| Compound | Symmetry | System | Functional | Remark | Result | lab value |
|---|---|---|---|---|---|---|
| RbPaO3 | Pm-3m | temperature: 300 | Boltzmann equation in PET-MAD, on a structure that the potential relaxed and DFT didn't | - | average κL at 300 K (MLIP, BTE) 4.00 W/(m·K); largest principal value of the lattice thermal conductivity tensor at 300 K (machine learning interatomic potential, phonon BTE) 4.00 W/(m·K); lattice thermal conductivity along the least conductive direction at 300 K (BTE, machine-learned potential) 4.00 W/(m·K); lattice thermal conductivity anisotropy ratio κ_max/κ_min at 300 K (BTE, machine-learned potential) 1.00; isotropic average of κl at 300 K in the absence of isotopic disorder (MLFF-based Boltzmann transport calculation) 4.00 W/(m·K); mean ratio of phonon linewidth to phonon frequency at 300 K from the Boltzmann equation with MLIP force constants 6.49 % | - |
| PdPtSe2 | R-3m | - | HSE06 | - | magnetic moment per atom 0.00 Bohr magnetons per atom | - |
| Al10O16Zn | R3m, rhombohedral | - | r2SCAN | - | magnetic moment per atom 0.00 Bohr magnetons per atom | - |
| CdHg2 | Pnnm, orthorhombic | - | r2SCAN | - | ρ_calc 11.80 g/cm3; decomposition energy ΔEd (compound minus competing phases) 10 meV atom⁻¹; cohesive energy of the solid 0.66 eV/atom; total DOS at the Fermi energy 0.26 per eV per atom | - |
| Cu3TaTe4 | Fmm2, orthorhombic | - | HSE06 | - | calculated bandgap 1.63 eV | - |
| Be2CoCuO4 | P-3m1, trigonal | - | r2SCAN+U | - | shear elastic modulus 106 GPa; elastic modulus (E) 274 GPa | - |
| Sb2Se5 | P2_1, monoclinic | - | HSE06 | - | calculated minimum direct band gap 1.09 eV | - |
| Be4Ge4Hf3Sc | P-3m1, trigonal | - | PBEsol | - | magnetic moment per atom 0.00 Bohr magnetons per atom | - |
| Be3Nb2N4 | P-6m2 | - | r2SCAN | - | V/N 8.6 Å^3/atom | - |
| ZnTe | P6422 | - | r2SCAN+rVV10 | - | V/N 25.5 Å^3/atom | ZnTe (F-43m): volume 28.22 Å³/atom (diffraction) |
| Cs2PdTe2 | Pbam, orthorhombic | - | r2SCAN+rVV10 | - | magnetic moment per atom 0.00 Bohr magnetons per atom | - |
| (100) N8W2Zr3 surface | Cmce, orthorhombic | - | r2SCAN | - | surface energy 1.61 J/m2 | - |
| (110) Cu3Gd2Mn2Ni5 surface | Cmc2_1, orthorhombic | - | r2SCAN | - | work function 3.65 eV | - |
| GaNbO4 | P2/c | - | r2SCAN | - | ρ_calc 5.91 g/cm3; decomposition energy ΔEd (compound minus competing phases) -11 meV atom⁻¹; cohesive energy of the solid 6.00 eV/atom | - |
| Pb3BiNiNb3O13 | P31 | - | r2SCAN | - | magnetic moment per atom 0.00 Bohr magnetons per atom | - |
| NaTaSiO5 | C2/c | - | HSE06+D3 | - | magnetic moment per atom 0.00 Bohr magnetons per atom | - |
| K4Pr2TeSe2S4 | P2 | - | r2SCAN | 4f moments left out | magnetic moment per atom 0.00 Bohr magnetons per atom | - |
| O12PbSnSr2Ti4 | Imm2, orthorhombic | - | r2SCAN | - | magnetic moment per atom 0.00 Bohr magnetons per atom | - |
| Ca7Pd8Y | Pmm2, orthorhombic | - | r2SCAN | - | ρ_calc 5.50 g/cm3; decomposition energy ΔEd (compound minus competing phases) -12 meV atom⁻¹; cohesive energy of the solid 3.94 eV/atom; total DOS at the Fermi energy 0.21 per eV per atom | - |
| As2Pd | Pnnm, orthorhombic | - | r2SCAN | - | ρ_calc 7.53 g/cm3; decomposition energy ΔEd (compound minus competing phases) 22 meV atom⁻¹; cohesive energy of the solid 3.60 eV/atom; total DOS at the Fermi energy 0.26 per eV per atom | As2Pd (pyrite, Pa-3): density 7.93 g/cm³ (single crystal, calculated from the measured unit cell) |
| pyrite-type SnO2 | Pa-3 | - | r2SCAN+rVV10 | - | shear elastic modulus 119 GPa; elastic modulus (E) 305 GPa | SnO2 (P42/mnm): shear modulus 101.8 GPa (single crystal, average of measured elastic constants), Young's modulus 263 GPa (298 K) |
| AuCdCs6 | Amm2, orthorhombic | - | r2SCAN+rVV10 | - | ρ_calc 2.99 g/cm3; decomposition energy ΔEd (compound minus competing phases) 28 meV atom⁻¹; cohesive energy of the solid 1.30 eV/atom; total DOS at the Fermi energy 0.73 per eV per atom | - |
| Ni2O6Sr3 | R-3c, rhombohedral | temperature: 300 | r2SCAN+U | without scattering by spins | largest eigenvalue of κ_lat (r2SCAN+U, phonon BTE, T = 300 K) 5.52 W/(m·K); directionally averaged isotopically pure lattice thermal conductivity κ_lat at 300 K from the Boltzmann transport equation with r²SCAN+U 4.99 W/(m·K); r2SCAN+U phonon thermal conductivity in the a direction at 300 K from Boltzmann transport theory 4.69 W/(m·K); b-axis κL at 300 K from the phonon BTE with r2SCAN+U 4.69 W/(m·K); phonon thermal conductivity in the c direction at 300 K from the BTE with r2SCAN+U force constants 5.52 W/(m·K) | - |
| (100) B3V surface | C2/m, monoclinic | - | r2SCAN | - | surface energy 2.87 J/m2 | - |
| (130) BaCu4Te2 surface | Cmmm, orthorhombic | - | PBEsol | - | surface energy 0.44 J/m2 | - |
| O4RuTi | Cmmm, orthorhombic | - | SCAN | - | V/N 10.5 Å^3/atom | - |
| β-B4NiO7 | - | temperature: 300 | Boltzmann equation in r2SCAN+U | without scattering by spins | r2SCAN+U direction-averaged lattice thermal conductivity κL at 300 K 36.7 W/(m·K); smallest principal value of the lattice thermal conductivity tensor at 300 K from the Boltzmann transport equation with r²SCAN+U 33.39 W/(m·K); r2SCAN+U Boltzmann-transport phonon thermal conductivity anisotropy factor (highest/lowest direction) at T = 300 K 1.17 | - |
| GeNaS | P-3m1, trigonal | - | r2SCAN+rVV10 | - | formation enthalpy -0.70 eV/atom | - |
| Al2CO | I-42d, tetragonal | - | r2SCAN+rVV10 | - | calculated minimum direct band gap 2.72 eV | - |
| Cu2LaO4 | C2/c, monoclinic | - | r2SCAN+U | - | K0 156 GPa | - |
| N5Sc4Ta | Immm, orthorhombic | - | the Boltzmann equation for a metal (r2SCAN, scaled by Ziman's formula, with PBEsol's spin-orbit correction) | - | phonon-limited resistivity at 77 K from the Ziman formula (r2SCAN, including any spin-orbit correction) 7.74 μΩ·cm | - |
| AlNZr2 MAX phase | - | - | r2SCAN | - | V/N 16.4 Å^3/atom | - |